DFT results

cubic Ga4SbP3 [P-43m] / PET-OMat-S (machine-learned potential) / G_VRH 40.81 GPa / Hill-averaged Young's modulus 100.9 GPa / excess enthalpy over a mechanical mixture of F-43m GaSb and F-43m GaP 59.22 meV atom⁻¹ / isotropic Poisson ratio (VRH) 0.236 / theoretical Vickers hardness (Hv, empirical model) 6.163 GPa / vL (polycrystal) 5.149 km s⁻¹
orthorhombic In2GaAsSb2 [Pmn2_1], P_As center, substituted fraction x = 1/4 / PBEsol / ΔE_sub 0.03 eV
trigonal SnSi5 [P3m1], (11-20) surface plane, H-terminated 7.9 Å slab / LDA / ionization potential 4.82 eV
tetragonal Ga4AlN5 [I-4], (100) surface plane, 3.5 Å thick film / PBEsol / ionization potential 5.34 eV
LiNbO3-type lithium tantalate / mBJ / calculated largest spacing between adjacent energy levels near the Fermi level 5.165 eV / calculated occupied-unoccupied gap 5.165 eV; vs measured: optical gap = 4.64 eV (single crystal, optical absorption)
hexagonal TiNb2MoN4 [P-6m2], (11-20) surface plane, 5.8 Å thick film / PBE / mean nearest-neighbour distance 2.057 Å / extent of the slab's atomic coordinates along the surface normal 4.130 Å / minimum nearest-neighbour distance 1.954 Å
stibnite antimony trisulfide [Pnma], 2D slab, 2-layer / r²SCAN+rVV10 / electron affinity (EA) 4.10 eV
trigonal Cs2CoNiCl6 [P-3m1] / MACE-MPA-0 (machine-learned potential) / bulk elastic modulus 16 GPa
rhombohedral Ga4Al3Sb7 [R3m], neutral Vac_Sb center (site 3 of 7), pure-element reservoirs, 42-atom supercell / PBEsol / E_form 3.04 eV
orthorhombic ZrTi3Si8 [C222], neutral Vac_Ti center (10-fold site), pure-element reservoirs, 36-atom supercell / r2SCAN (remark: doubtful: it includes the strain energy of another functional's geometry) / E_form 4.07 eV
KBiO3 [R-3c] / vdW-DF / volume per atom 16.4 Å3/atom
monoclinic Na2CeYSe4 [C2/m] / PBEsol / a 13.96 Å / lattice constant b 4.164 Å / unit-cell edge length c 7.218 Å / D_calc 4.748 g/cm^3 / mean nearest-neighbour distance 2.900 Å / β (conventional cell) 99.95 degrees
orthorhombic Al2GaP3 [Cmc2_1] / GFN1-xTB (tight binding) / volume per atom 21.7 Å3/atom
monoclinic La2Pt3AuSi4 [C2], Ge_Si center (site 1 of 2), substituted fraction x = 1/12 / PBEsol / D(E) averaged from about 0.4 eV below to about 0.4 eV above EF 0.412 states/eV per atom
Hf2Zr2TiN5 [R-3m], B substituting for N (next to 3 Hf and 3 Zr), 6.67% B / PBEsol / a 3.176 Å / unit-cell edge length c 38.77 Å / average bond length at the dopant site (6 nearest neighbors) 2.282 Å / per-atom volume change ΔV/V0 1.289 %
hexagonal ScCu2N2I [P-6m2], neutral Vac_N center, pure-element reservoirs, 24-atom supercell / PET-MAD-S 1.6 (machine-learned potential) / E_form -0.65 eV
triclinic Mg3ZnCl8 [P1] / r2SCAN (remark: doubtful) / reciprocal of the direction-averaged inverse hole effective mass 2.121 m_0
monoclinic Pd2Au3Ag [C2/m] / PET-OMAD-S (machine-learned potential) / formation energy per atom -0.07 eV/atom
orthorhombic CoFe [Cmme], (010) surface plane, 7.9 Å thick film / PW91 (remark: doubtful: it includes the strain energy of another functional's geometry) / surface formation energy 2.26 J/m^2
CrVSe2Te2 [P-6m2] / rev-vdW-DF2 / D(E) averaged from about 0.4 eV below to about 0.4 eV above EF 0.658 states/eV per atom / spin polarization ratio near the Fermi energy -7.38 % / maximum site-projected spin moment 0.780 μB
Si2Sb3AsO14 [P3] / SevenNet-0 (machine-learned potential) / formation energy per atom -1.53 eV/atom
tetragonal LiBGeO4 [I-4], (100) surface plane, 11.4 Å thick film / PBE / electron affinity (EA) 3.77 eV
orthorhombic InGaSb2 [Pmn2_1], (100) surface plane, 6.7 Å thick film / PBEsol / electron affinity (EA) 4.47 eV
orthorhombic vanadium pentoxide [Pmmn], (010) surface plane, 17.4 Å thick film / LDA / ionization potential 6.53 eV